First-principles data

With DFT (PBE), we obtain for TiSi (space group Cmmm) (+1% uniaxial strain along [010]) (remark: without LO-TO splitting) a top optical phonon of 351 cm⁻¹. Calculations on ScCu2 (space group I4/mmm) with RPBE (remark: without LO-TO splitting) yield a top optical phonon of 238 cm⁻¹. With PBE+SOC, we obtain for B2 MgAg (remark: without LO-TO splitting) a top optical phonon of 213 cm⁻¹. With DFT (PBEsol), we obtain for rock-salt ZrN (space group Fm-3m) (+1.5% [001] uniaxial strain) (remark: without LO-TO splitting) a top optical phonon of 506 cm⁻¹. With PET-OMat-S+D3(BJ) (machine-learned potential), we obtain for BaSe (space group Fm-3m) (keeping the BaS lattice) (remark: without LO-TO splitting) a top optical phonon of 131 cm⁻¹. As measured, unstrained BaSe (Fm-3m) has a highest zone-centre phonon of 100 cm⁻¹ (infrared reflection TO mode). With MACE-MPA-0 (machine-learned potential), we obtain for AgWO3 (space group Pm-3m) (remark: without LO-TO splitting) a top optical phonon of 443 cm⁻¹. Calculations on W2SSe3 (space group P3m1) (+1.5% biaxial (0001) strain at constant perpendicular cell length) with PBE+D3(BJ) (remark: without LO-TO splitting) yield a top optical phonon of 405 cm⁻¹. Calculations on Pt5B (space group I4/mmm) with PET-OMat-S (machine-learned potential) (remark: without LO-TO splitting) yield a top optical phonon of 773 cm⁻¹. Calculations on SiC (space group P63/mmc) (at a pressure of 8 GPa) with vdW-DF2 (remark: without LO-TO splitting) yield a top optical phonon of 1013 cm⁻¹. Measurements on SiC (3-layer polytype, F-43m) at ambient pressure find a highest zone-centre phonon of 795 cm⁻¹ (Raman). Calculations on Li3LaBi2 (space group P-3m1) (biaxially strained by +2% in the (0001) plane) with PBE+D3(BJ) (remark: without LO-TO splitting) yield a top optical phonon of 374 cm⁻¹. Calculations on Fe5Co2Pd2Ni (space group Amm2) with MACE-MPA-0 (machine-learned potential) (remark: without LO-TO splitting) yield a top optical phonon of 272 cm⁻¹. With DFT (PBE), we obtain for MgS (space group P3m1) (biaxially strained by +1% in the (0001) plane) (remark: without LO-TO splitting) a top optical phonon of 403 cm⁻¹. As measured, unstrained MgS (Fm-3m) has a highest zone-centre phonon of 240 cm⁻¹ (infrared spectroscopy). Calculations on LaAg2 (space group P6/mmm) with DFT (PBEsol) (remark: without LO-TO splitting) yield a top optical phonon of 150 cm⁻¹. With Tersoff (force field), we obtain for zinc-blende ZnO (-4.5% biaxial (110) strain at constant perpendicular cell length) (remark: without LO-TO splitting) a top optical phonon of 795 cm⁻¹. Experimentally, ZnO (P63mc) has a highest zone-centre phonon of 552 cm⁻¹ (the silent B1 mode, at 10 K, by inelastic neutron scattering, on a single crystal). With DFT (PBEsol), we obtain for Ga2AlPAs2 (space group P3m1) (biaxially strained by +0.75% in the (11-20) plane) (remark: without LO-TO splitting) a top optical phonon of 408 cm⁻¹. Calculations on RbLiCu2Te2 (space group P-3m1) with PET-OMAD-S (machine-learned potential) (remark: without LO-TO splitting) yield a top optical phonon of 296 cm⁻¹. With PBE+D3, we obtain for trigonal Se (at a pressure of 6 GPa) (remark: without LO-TO splitting) a top optical phonon of 204 cm⁻¹. In experiments on Se (trigonal selenium, P3121) at ambient pressure, the highest zone-centre phonon is 237 cm⁻¹ (single crystal, A1, Raman). Calculations on GaAlAs2 (space group P3m1) (biaxially strained by -2.4% in the (0001) plane) with GFN1-xTB (tight binding) (remark: without LO-TO splitting) yield a top optical phonon of 349 cm⁻¹. With CHGNet 0.3.0 (machine-learned potential), we obtain for B2 ZrRu (space group Pm-3m) (remark: without LO-TO splitting) a top optical phonon of 44 cm⁻¹. With Tersoff (force field), we obtain for GeSi7 (space group Pmm2) (remark: without LO-TO splitting) a top optical phonon of 531 cm⁻¹. Calculations on Zr3ScN (space group Cmcm) with PET-OMat-S (machine-learned potential) (remark: without LO-TO splitting) yield a top optical phonon of 542 cm⁻¹. With rigid-ion Morse (force field), we obtain for cubic BaSnO3 (uniaxial ε_[110] = +1.5%, ε⊥ = 0) (remark: without LO-TO splitting) a top optical phonon of 659 cm⁻¹. When BaSnO3 (cubic perovskite, Pm-3m) is measured, the highest zone-centre phonon is 723 cm⁻¹ (single crystal, LO3 mode, flux-grown, far-IR spectroscopy). With PET-MAD-S 1.6 (machine-learned potential), we obtain for GeSn5N8 (space group I-4) (remark: without LO-TO splitting) a top optical phonon of 755 cm⁻¹. Calculations on SiGe (space group Pmma) (biaxially strained by -1% in the (100) plane) with DFT-LDA (remark: without LO-TO splitting) yield a top optical phonon of 497 cm⁻¹. In the lab, Si0.5Ge0.5 (diamond-type random alloy, Fd-3m) shows a highest zone-centre phonon of 490 cm⁻¹ (film, 300 K, Raman scattering).